Simulation summary

HSE06 run on cubic perovskite BaMoO3 in Pm-3m, cubic, +3.6% (001) biaxial strain, out-of-plane dimension fixed (remark: without LO-TO splitting) finished: ω_max(Γ) = 493 cm⁻¹
LDA run on alpha-GeTe, (10-10) in-plane biaxial strain of -0.8% finished: V/N = 25 A^3/atom [observed: unstrained GeTe (Fm-3m): volume 26.81 Å³/atom (diffraction)]
PBEsol run on Si in Cmcm, orthorhombic finished: calculated energy gap = 0.0 eV [observed: Si (diamond, Fd-3m): band gap 1.11 eV (298 K)]
WC run on MnCoZn4 in P4/mmm, -3% uniaxial strain along [100] finished: net magnetic moment μ = 0.5 μB per atom
r²SCAN run on ordered In0.4Al0.6As0.6P0.4 in R3m, rhombohedral, (0001) in-plane biaxial strain of -0.5% finished: lowest ω_opt(Γ) (< 0 if imaginary) = 43.20 cm⁻¹, average high-frequency dielectric constant = 8.753, static refractive index n(0) averaged over directions = 2.959
HSE06 run on MoP2 in Fd-3m, cubic finished: V/N = 46 A^3/atom
PBEsol run on FeRhCoSi in F-43m, cubic, ε_[001] = +1%, uniaxial (remark: without LO-TO splitting) finished: ω_max(Γ) = 293 cm⁻¹
r2SCAN-L run on Ru2PtAg in Pmmm, orthorhombic finished: V/N = 15 A^3/atom
r2SCAN+SOC run on Sr2Au2ZnSi5 in Amm2, orthorhombic, ε_[100] = -1%, uniaxial finished: V/N = 20 A^3/atom
SOGGA run on cinnabar (HgS) in P3221, +1% biaxial strain in the (0001) plane finished: calculated Eg (direct) = 1.451 eV [observed: unstrained HgS (P3221): band gap 2.0 eV]
TM run on TaNb2VN4 in Pmm2, orthorhombic finished: V/N = 10 A^3/atom
r²SCAN run on Ca2AgGa in Fm-3m, cubic finished: heat of formation = -0.4 eV/atom